Computed values

Y2Pt2Ni (Immm) by DFT (r2SCAN) → ΔEf -1.00 eV per atom
15R-silicon carbide, +0.8% biaxial strain parallel to (11-20) by DD-PBE0 → calculated electronic band gap 2.84 eV; vs expt.: unstrained SiC (15R, R3m): band gap 3.0 eV (indirect)
trigonal TaTi3C2N2 (P3m1), lattice fixed to that of TaMo3C2N2 by DFT (r2SCAN) → DOS within ~0.2 eV of EF 0.492 states/eV per atom
LiNbO3-type magnesium titanate, -1.5% [0001] uniaxial strain, lateral dimensions fixed by DFT-LDA → calculated direct gap Eg,dir 3.545 eV; vs expt.: unstrained MgTiO3 (R-3): band gap 3.7 eV (298 K)
InAl3Sb2P2 (P3m1) by DFT (r2SCAN) → average volume per atom 26.1 Å3/atom
InYO2 (P63/mmc) by DFT (PBEsol) → incompressibility 111 GPa
chalcopyrite zinc silicon phosphide, +0.8% uniaxial deformation along [100] by DFT (PBEsol) (remark: without LO-TO splitting) → top zone-centre optical mode 481 cm⁻¹; vs expt.: unstrained ZnSiP2 (I-42d): highest zone-centre phonon 494 cm⁻¹ (optical phonon spectroscopy)
Hf2PdAu3 (P4mm) by PET-OMAD-S (machine-learned potential) → frequency of the lowest Γ-point optical mode (negative values denote imaginary frequencies) 67.50 cm⁻¹
MgRh2Si (Fm-3m) by WC → DOS within ~0.2 eV of EF 0.366 states/eV per atom, mean carrier speed at the Fermi energy 4.254 10⁵ m/s
orthorhombic SrHfO3 (strontium hafnate) (Cmcm), +1% biaxial strain parallel to (001) by DFT (PBEsol) → E_strained − E_unstrained 2.515 meV/atom, direction-averaged in-plane stress σip (positive for tension) 2.990 GPa
RuAl3 (Pm-3n) by PET-OMAD-S (machine-learned potential) (remark: without LO-TO splitting) → top zone-centre optical mode 581 cm⁻¹
L12 Ni3In by rVV10 (remark: without LO-TO splitting) → top zone-centre optical mode 242 cm⁻¹
SrBiBO4 (C2/m) by DFT (PBEsol) → average volume per atom 13.9 Å3/atom
ScPt2Zn (P4/mmm) by PET-OMAD-S (machine-learned potential) → Voigt–Reuss–Hill shear modulus 45.79 GPa, Young's modulus (Voigt–Reuss–Hill average) 125.2 GPa, elastic stiffness constant C11 184.3 GPa, elastic stiffness constant C12 167.5 GPa, elastic stiffness constant C13 104.0 GPa, elastic stiffness constant C33 303.9 GPa
tetragonal LaCuOS (lanthanum copper oxysulfide) (P4/nmm) by DFT (PBEsol) → frequency of the lowest Γ-point optical mode (negative values denote imaginary frequencies) 68.47 cm⁻¹
tetragonal GeSi3C4 (P-4m2), +1.5% uniaxial deformation along [001] by HISS → calculated electronic band gap 2.64 eV
L12 Pt3Sn (Pm-3m) by WC → DOS within ~0.2 eV of EF 0.313 states/eV per atom, mean carrier speed at the Fermi energy 3.053 10⁵ m/s
TaCu2 (P6/mmm) by BEEF-vdW → frequency of the lowest Γ-point optical mode (negative values denote imaginary frequencies) 77.11 cm⁻¹
orthorhombic NbZr3C2N2 (Cmmm) by BEEF-vdW → average volume per atom 12.2 Å3/atom
orthorhombic SrPdMnGe2 (F222) by HISS → calculated electronic band gap 0.00 eV
NiCu3 (Cmmm) by DFT (r2SCAN) → a-axis length 5.033 Å, unit-cell edge length b 7.020 Å, c 2.518 Å, calculated density 9.308 g/cm3, avg. NN distance rNN 2.500 Å
RbCuSe (P-6m2), on the lattice of KCuSe by hybrid DFT (HSE06) → calculated direct gap Eg,dir 1.589 eV
Ba2SrCaS4 (P2/m), +0.75% uniaxial strain along [100] by PET-OMAD-S (machine-learned potential) → E_strained − E_unstrained 0.305 meV/atom, uniaxial stress (+ tensile, − compressive) 0.455 GPa
tetragonal Cu2GaIn3 (P-4m2) by hybrid DFT (HSE06) → DOS within ~0.2 eV of EF 0.317 states/eV per atom